Simulation summary

r2SCAN gives monoclinic Li3Ni4TiO8 (C2/m) a computed band gap of 0.00 eV.

r2SCAN+rVV10 gives orthorhombic In4SnTe7 (Pmn2_1) a density of 5.40 g/cm³, an energy above competing phases of 37 meV/atom and a cohesive energy of 2.99 eV/atom.

HSE06 with spin-orbit coupling predicts that monoclinic AuGaSe2 (Cc) has a spin splitting at the conduction edge in HSE06 of 42 meV, a band gap with spin-orbit coupling in HSE06 of 1.59 eV, a share of the valence edge's spins on one axis in HSE06 of 66 %, a spin splitting at the valence edge in HSE06 of 6 meV, a linear coefficient of the valence edge's spin splitting in HSE06 of 0.20 eV Å and an excess of the least direct gap over the band gap with spin-orbit coupling in HSE06 of 0.34 eV.

r2SCAN+U gives rhombohedral FeSb3(PO4)6 (R3) a bulk modulus of 71 GPa.

r2SCAN gives monoclinic WMo4 (C2/m) a density of 12.01 g/cm³, an energy above competing phases of 3 meV/atom, a cohesive energy of 6.09 eV/atom and a states at Fermi level of 0.52 per eV per atom.

AMSET without the carriers' screening of phonons (r2SCAN's bands fitted to HSE06's, with spin-orbit coupling) gives rhombohedral Bi2SeS2 (R-3m) a mobility of holes at 600 K by AMSET of 6 cm²/(V s), a peak power factor with holes at 600 K by AMSET of 15.5 μW/(cm K²), a Seebeck coefficient with 10¹⁹ holes per cm³ at 600 K by AMSET of 511 μV/K, a peak figure of merit with holes at 600 K for an assumed lattice of 0.65, a mobility of holes at 600 K by AMSET along the second-best axis of 6 cm²/(V s) and a rate at which polar phonons scatter holes in the pure crystal at 600 K of 284.2 per ps.

Experiment gives GaO(OH) (Pnma) a band gap of 5.27 eV (film). HSE06 predicts that β-GaO(OH) has a computed least direct gap of 5.30 eV.

full matrix elements in PBEsol, on HSE06's bands gives orthorhombic InS a hole mobility from full matrix elements of 120 cm²/(V s).

HSE06 predicts that rock salt MgS (Fm-3m) (temperature: 300) has a lattice thermal conductivity in its best direction at 300 K by the Boltzmann equation in HSE06 of 15.74 W/(m K), a mean lattice thermal conductivity with one isotope of each element at 300 K by the Boltzmann equation in HSE06 of 16.46 W/(m K), a share of the heat-carrying phonons' scattering that is by four-phonon collisions at 300 K by the Boltzmann equation in HSE06 of 20.6 %, a free path beyond which half of the heat is carried at 300 K by the Boltzmann equation in HSE06 of 17.1 nm, a lattice thermal conductivity along a at 300 K by the Boltzmann equation in HSE06 of 15.74 W/(m K) and a lattice thermal conductivity along b at 300 K by the Boltzmann equation in HSE06 of 15.74 W/(m K).

r2SCAN+DMFT at 600 K with a fixed double counting gives Heusler Co2MnSi (Fm-3m) (double counting: fixed, bands: r2scan, kelvin: 600) a resistivity's change with a tenth of the assumed scattering rate of 31 %, a paramagnet's power factor at 600 K by DMFT of 3.7 μW/(cm K²) and a paramagnet's electronic thermal conductivity at 600 K by DMFT of 9.3 W/(m K).

G₀W₀@r2SCAN predicts that monoclinic Zn2Sn2As3P (C2) has an electrons' onset of fast impact ionisation by G0W0 of 5.11 eV, a computed band gap by G0W0, as the ionisation rates use it of 0.96 eV, a holes' onset of fast impact ionisation by G0W0 of 4.0 eV and a lifetime of electrons 15 eV above the conduction bottom by G0W0 of 0.51 fs.

r2SCAN+rVV10 gives the (11-20) surface of TlSbF6 (R-3m) a surface energy of 0.19 J/m².

r2SCAN+rVV10 gives a (010)-oriented orthorhombic Ga5As3Te3 surface (Pmm2) a surface energy of 0.55 J/m².

TASK gives orthorhombic In3AsP2 (Imm2) a computed band gap of 1.34 eV.

r2SCAN+rVV10 predicts that a (100)-oriented tetragonal BaZnSbF surface (P4/nmm) has a surface energy of 0.68 J/m².

derived from AMSET without the carriers' screening of phonons (r2SCAN's bands fitted to HSE06's, with spin-orbit coupling), and from the phonons' Boltzmann equation (r2SCAN+rVV10) gives orthorhombic Bi2Se3 (Pnma) a peak figure of merit with holes at 600 K for the lattice scaled from 300 K of 0.58.

DD-r2SCANH with spin-orbit coupling gives orthorhombic Cs2S3 (Cmc2_1) a computed band gap of 3.43 eV.

r2SCAN+DMFT at 600 K, paramagnetic gives Li2TiV2O6 (C2/m) (double counting: following, kelvin: 600) a paramagnet's gap by DMFT of 1.2 eV, a paramagnet's largest lasting local moment along one axis by DMFT of 1.89 μB and a largest instantaneous local moment along one axis by DMFT of 2.11 μB.

In the lab, Bi2Ge3Te6 (R-3m) shows a formation enthalpy of -234 kJ/mol. r2SCAN+rVV10 predicts that rhombohedral Bi2Ge3Te6 (R3m) has a formation energy of -0.11 eV per atom.

r2SCAN predicts that a (131)-oriented orthorhombic TmCoSi2 surface (Cmcm) (treated as non-magnetic) has a surface energy of 1.55 J/m².

r2SCAN gives tetragonal YZr2N3 (I4/mmm) a density of 6.77 g/cm³, an energy above competing phases of 46 meV/atom, a cohesive energy of 6.90 eV/atom and a states at Fermi level of 0.25 per eV per atom.

r2SCAN predicts that orthorhombic Ti2ZnO (Cmcm) has a width of the hyperbolic range of photon energy of 0.00 eV, a chroma C* of 2, a lightness L* of 80, a redness a* of -2, a yellowness b* of -1 and a least plasma energy over polarisations of 1.12 eV.

r2SCAN gives monoclinic Cd2Sn3O8 (C2/m) a density of 6.67 g/cm³, an energy above competing phases of 41 meV/atom and a cohesive energy of 4.32 eV/atom.

r2SCAN+rVV10 gives Th3IrTe2 (C2/m) a density of 10.33 g/cm³, an energy above competing phases of -17 meV/atom, a cohesive energy of 6.57 eV/atom and a states at Fermi level of 0.44 per eV per atom.

r2SCAN, harmonic gives trigonal K4Hf5O12 (P-3m1) (element: K) a lowest optical phonon at Γ (negative if imaginary) by r2SCAN of -2 cm⁻¹, a highest phonon at Γ without the LO shift by r2SCAN of 898 cm⁻¹, a lowest phonon among the waves that double the cell (negative if imaginary) by r2SCAN of 35 cm⁻¹ and a top of the phonon spectrum by r2SCAN of 898 cm⁻¹.

Experimentally, ScS (Fm-3m) has a resistivity of 20 μΩ cm (300 K). phonons alone in r2SCAN, at 300 K gives rock salt ScS (spin-orbit: if heavy) a phonon-limited resistivity at 300 K of 31.75 μΩ cm and a mean free path of electrons at 300 K in r2SCAN, with any correction for spin-orbit coupling of 2.8 nm.

r2SCAN+rVV10 gives cubic In7AlAs8 (F-43m) a bulk modulus of 62 GPa.

r2SCAN+rVV10 gives a (110)-oriented tetragonal Hg4BeSe5 surface (I-4) a surface energy of 0.44 J/m².

Experiment gives BeP2 (phase not stated) a density of 2.49 g/cm³. r2SCAN predicts that monoclinic BeP2 (C2/c) has a density of 2.49 g/cm³, an energy above competing phases of -217 meV/atom and a cohesive energy of 3.92 eV/atom.

Boltzmann equation in the hybrid HSE06 gives δ-Y2S3 a share of the lattice thermal conductivity that is tunnelling between modes at 300 K by the Boltzmann equation in HSE06 of 10.47 %, a ratio of the lattice thermal conductivity in HSE06 at 300 K in the best direction to that in the worst of 1.82, a lattice thermal conductivity in HSE06 at 300 K in the worst direction of 2.27 W/(m K), a mean width of the phonons, as a share of their frequency, in HSE06 at 300 K of 1.8 % and a mean lattice thermal conductivity at 300 K by the Boltzmann equation in HSE06 of 3.05 W/(m K).

r2SCAN+U gives monoclinic HfVO4 (C2/m) a computed least direct gap of 1.48 eV.

G₀W₀@r2SCAN, before the exciton gives rhombohedral BaHgO2 (R-3m) a computed band gap by G0W0, before the exciton of 4.62 eV.